Task: estimate the HSE06@PBE result for WMoS₄ (P6̄m2, #187) (P = 4 GPa).
Answer: computed band gap 1.03 eV
As measured, WMoS4 (alloy, P63/mmc) at ambient pressure has a band gap of 1.4 eV (photoluminescence at ambient conditions).

Task: estimate the r2SCAN result for BeSc₂P₂S (P6̄m2, #187) (P = 6 GPa).
Answer: change in volume -7.405 %

Q: What does PET-OMat-S (machine-learned potential) give for WS₃ (P6/mmm, #191) (remark: doubtful: it includes the strain energy of another functional's geometry)?
A: The energy of formation is -0.04 eV/atom.

Q: What does r2SCAN give for W₂ZrTiN₄ (Cmmm, #65) (P = 2 GPa)?
A: The computed band gap is 0.00 eV.

Task: estimate the HSE06 result for NaI (Fm-3m) (at 4 GPa).
Answer: computed smallest direct gap 5.230 eV
Experimentally, NaI (Fm-3m) at ambient pressure has a band gap of 5.89 eV.

Task: estimate the r2SCAN result for Hf2ZrSe4Te2 (P3m1) (+2% biaxial strain in the (0001) plane, other dimensions held).
Answer: computed band gap 0.00 eV

Q: What does PBE give for InGa₂N₃ (R3, #146) (ε_biax = +2.4% in the (0001) plane, all other strains zero)?
A: The mean distance to the nearest neighbour is 2.028 Å, the shortest distance from Ga to its first shell of neighbours is 1.973 Å and the longest distance from Ga to its first shell of neighbours is 2.086 Å.

Task: estimate the PBEsol result for CuCrS₂ (R3̄m, #166).
Answer: volume 17.6 Å³/atom
In the lab, CuCrS2 (R3m) shows a volume of 16.35 Å³/atom (300 K, diffraction).